Computed values

compound; symmetry; case; theory; remark; result; observed
ZrSiO4; Cmmm; at 6 GPa; DFT (r2SCAN); -; "a 6.314 Å; unit-cell edge length b 6.499 Å; lattice constant c 2.948 Å; volumetric mass density 5.033 g/cm^3; mean nearest-neighbor separation 1.835 Å; average Zr-site bond length (6 nearest neighbors) 2.062 Å"; ZrSiO4 (zircon, I41/amd) at ambient pressure: density = 4.6 g/cm³ (298 K)
wurtzite InAs; -; +2.25% shear strain between [1-100] and [11-20]; PET-MAD-S 1.6 (machine-learned potential); without LO-TO splitting; maximum zone-center phonon frequency (no LO-TO splitting) 210 cm^-1; InAs (P63mc): highest zone-centre phonon = 217.2 cm⁻¹ (nanostructure, 78 K, Raman scattering)
InGaN2; P-4m2; -; DFT-LDA; -; volume 13.0 Å³ per atom; -
L21-TiNi2Al; -; -; DFT (PBEsol); -; "a 5.826 Å; volumetric mass density 6.457 g/cm^3; mean nearest-neighbor separation 2.523 Å"; a = 5.865 Å (L2_1), density = 6.38 g/cm³ (DO3)